DFT results

## Au2CuInSn4 (P2/m), uniaxially strained by +0.75% along [100]
r2SCAN meta-GGA results
density of states within about 0.2 eV of the Fermi level: 0.403 states/eV per atom
energy relative to the unstrained cell: 0.217 meV/atom
uniaxial stress, positive in tension: 0.461 GPa

## lead iron tantalate (P4/mmm), +0.8% (001) biaxial strain
DFT (PBEsol) results
remark: not the ground state
density of states within about 0.2 eV of the Fermi level: 0.314 states/eV per atom
spin polarisation near the Fermi level: -49.70 %
largest spin moment on one atom: 2.941 μB
energy relative to the unstrained cell: 1.542 meV/atom
mean in-plane stress, positive in tension: 2.452 GPa
lab value: unstrained Pb2FeTaO6 (alloy, R3m): ordered moment 3.08 μB (for Fe, 10 K, neutron powder diffraction)

## Zr2SC MAX phase (P63/mmc)
DFT (PBE) results
density of states within about 0.2 eV of the Fermi level: 0.195 states/eV per atom

## NbW (Cmmm), under 9 GPa pressure
revPBE results
density of states within about 0.2 eV of the Fermi level: 0.619 states/eV per atom

## Co2NiCu (I4/mmm)
r2SCAN+rVV10 results
density of states within about 0.2 eV of the Fermi level: 0.923 states/eV per atom
mean Fermi velocity: 3.290 10⁵ m/s
spin polarisation near the Fermi level: -69.74 %
largest spin moment on one atom: 1.898 μB

## titanium disulfide (P-3m1)
PBE+D3(BJ) results
density of states within about 0.2 eV of the Fermi level: 0.178 states/eV per atom
mean Fermi velocity: 3.349 10⁵ m/s

## ZnSnNAs (R3m)
DFT (PBEsol) results
density of states within about 0.2 eV of the Fermi level: 0.334 states/eV per atom
mean Fermi velocity: 4.315 10⁵ m/s

## NiZnGa4 (C2/m), -2.25% biaxial strain in (001), no Poisson relaxation
DFT-LDA results
density of states within about 0.2 eV of the Fermi level: 0.308 states/eV per atom

## AuGa3 (P63/mmc)
PW91 results
remark: doubtful
density of states within about 0.2 eV of the Fermi level: 0.336 states/eV per atom

## Zn3GaN (Pm-3m)
r2SCAN+SOC results
density of states within about 0.2 eV of the Fermi level: 0.417 states/eV per atom

## TiMo (Cmmm), +0.5% (001) biaxial strain
DFT (PBE) results
density of states within about 0.2 eV of the Fermi level: 1.189 states/eV per atom
mean Fermi velocity: 4.445 10⁵ m/s
energy relative to the unstrained cell: 0.409 meV/atom
mean in-plane stress, positive in tension: 1.227 GPa

## BaCaRu2O6 (Imm2)
DFT (PBE) results
density of states within about 0.2 eV of the Fermi level: 0.391 states/eV per atom
spin polarisation near the Fermi level: -56.07 %
largest spin moment on one atom: 1.363 μB

## HfRuPtSi2 (I-4m2)
DFT (PBE) results
density of states within about 0.2 eV of the Fermi level: 0.365 states/eV per atom
shear modulus (Hill average): 86.48 GPa
Young's modulus (Hill average): 226.6 GPa
elastic constant C11: 303.0 GPa
elastic constant C12: 151.9 GPa
elastic constant C13: 132.7 GPa

## VMoSe3Te (P3m1), at the lattice parameters of WMoSe3Te
r2SCAN meta-GGA results
density of states within about 0.2 eV of the Fermi level: 0.195 states/eV per atom
spin polarisation near the Fermi level: 8.84 %
largest spin moment on one atom: 1.172 μB

## Rb3Ag3Bi2 (P-6m2), at the lattice parameters of K3Ag3Bi2
r2SCAN meta-GGA results
density of states within about 0.2 eV of the Fermi level: 0.091 states/eV per atom

## YNiSi3 (Cmmm)
DFT (PBE) results
remark: doubtful
density of states within about 0.2 eV of the Fermi level: 0.272 states/eV per atom